First-principles data

## Mg₂GeO₄ (Fd-3m)
AM05 results
hole effective mass (harmonic mean over directions): 0.894 m0

## ordered W₀.₂₅Mo₀.₇₅S₁.₅Se₀.₅ (Cm), at 4 GPa
r2SCAN+D3(BJ) results
hole effective mass (harmonic mean over directions): 0.653 m0

## Na₃InF₆ (Fm-3m)
LDA results
remark: doubtful
hole effective mass (harmonic mean over directions): 2.639 m0

## CuMnO2 (P-1), at 3 GPa
r2SCAN results
hole effective mass (harmonic mean over directions): 2.066 m0
highest spin magnetic moment among all atomic sites: 3.681 μB
measured: CuMnO2 (triclinic low-temperature crednerite (C-1 setting), P-1) at ambient pressure: ordered moment = 3.03 μB (for Mn, 4 K, neutron powder diffraction)

## Mg₃VN₃ (Cmcm)
WC results
remark: doubtful
hole effective mass (harmonic mean over directions): 0.232 m0

## CdHgZn2S4 (P3m1), -3% biaxial strain in the (0001) plane
r2SCAN results
hole effective mass (harmonic mean over directions): 0.370 m0

## K₃TaO₈ (I-42m), -1.5% biaxial strain in the (001) plane
r2SCAN+D3(BJ)-ATM results
remark: doubtful
hole effective mass (harmonic mean over directions): 3.636 m0

## Li₂PbGeS₄ (I-4)
PBE+D3(BJ) results
hole effective mass (harmonic mean over directions): 0.954 m0

## ordered InP₀.₈As₀.₂ (Cm)
PBEsol results
hole effective mass (harmonic mean over directions): 0.081 m0

## ordered Ba₀.₅Sr₀.₅ZrO₃ (Cmcm), -0.8% biaxial strain in the (001) plane
mBJ results
remark: doubtful
hole effective mass (harmonic mean over directions): 2.496 m0

## LiBSiSe₄ (I-4)
PBEsol results
hole effective mass (harmonic mean over directions): 0.541 m0
Voigt–Reuss–Hill shear modulus: 19.05 GPa
Young's modulus E in the Hill approximation: 49.04 GPa
elastic constant C11: 65.15 GPa
elastic constant C12: 13.54 GPa

## Pb₂Se₂VO₈Cl (P2₁), at 2 GPa
LDA results
hole effective mass (harmonic mean over directions): 2.552 m0

## CdGe2Cl6 (P-3m1)
PBE results
remark: doubtful
hole effective mass (harmonic mean over directions): 2.392 m0

## ordered SrHf₀.₅Ti₀.₅O₃ (Amm2), -3% uniaxial strain along [010]
PBEsol results
remark: doubtful
hole effective mass (harmonic mean over directions): 1.443 m0

## ordered W₀.₂₅Mo₀.₇₅S₀.₂₅Se₁.₇₅, free-standing 2D crystal, +2% biaxial strain in its plane
LAK results
hole effective mass (harmonic mean over directions): 2.171 m0
elastic strain energy: 10.73 meV atom⁻¹
average in-plane stress (tensile positive): 2.667 N/m

## La₂GeSiO₇ (Cm)
PBEsol results
hole effective mass (harmonic mean over directions): 1.493 m0
Voigt–Reuss–Hill shear modulus: 27.91 GPa
Young's modulus E in the Hill approximation: 77.06 GPa
isotropic Poisson ratio (VRH): 0.381
vL (polycrystal): 5.434 km s⁻¹

## Li7SbO6 (R3), +1.2% shear strain between [1-100] and [11-20]
RPBE results
remark: doubtful
hole effective mass (harmonic mean over directions): 5.138 m0

## ordered W₀.₅Mo₀.₅SeTe (P3m1)
LDA results
hole effective mass (harmonic mean over directions): 1.045 m0

## InAlSb2 (P3m1)
LDA results
hole effective mass (harmonic mean over directions): 0.093 m0
Voigt–Reuss–Hill shear modulus: 26.37 GPa
Young's modulus E in the Hill approximation: 67.50 GPa
elastic constant C11: 89.44 GPa
elastic constant C12: 35.29 GPa

## ordered PbS₀.₂₅Se₀.₂₅Te₀.₅ (P2/m)
PBE results
remark: doubtful
hole effective mass (harmonic mean over directions): 0.132 m0

## BaPO₃ (P2₁/c)
PBE results
hole effective mass (harmonic mean over directions): 3.041 m0

## LiAlBiNbO₆ (Pm)
WC results
remark: doubtful
hole effective mass (harmonic mean over directions): 1.570 m0

## Li₂BiNbO₆ (R3), +1% uniaxial strain along [0001]
LDA results
remark: doubtful
hole effective mass (harmonic mean over directions): 2.305 m0

## PbS₂O₅ (P2₁/c)
TPSS results
hole effective mass (harmonic mean over directions): 1.540 m0

## ZrSi₂O₆ (C222), +4.5% shear strain between [001] and [100]
PBE results
remark: doubtful
hole effective mass (harmonic mean over directions): 3.402 m0

## epsilon-GaTe (P-6m2)
r2SCAN+D3(BJ) results
hole effective mass (harmonic mean over directions): 0.185 m0
measured: GaTe (C2/m): hole mass = 0.6 m_e (single crystal, density-of-states mass from a fit to Hall data)

## In₂GaP₃ (I-4m2), -3% biaxial strain in the (110) plane, other dimensions held
TASK results
hole effective mass (harmonic mean over directions): 0.244 m0

## GaBN2 (P3m1)
PBEsol results
hole effective mass (harmonic mean over directions): 0.755 m0

## rutile TiO₂ (P4₂/mnm)
LDA results
hole effective mass (harmonic mean over directions): 2.995 m0
measured: TiO2 (anatase, I41/amd): hole mass = 0.8 m_e (298 K)

## ScSi₂TaO₈ (I-4m2)
r2SCAN results
hole effective mass (harmonic mean over directions): 2.529 m0

## ordered CsPbCl₁.₅Br₁.₅ (Pmm2)
PBEsol results
hole effective mass (harmonic mean over directions): 0.172 m0

## HfSn2SiO8 (Pm)
r2SCAN results
hole effective mass (harmonic mean over directions): 1.783 m0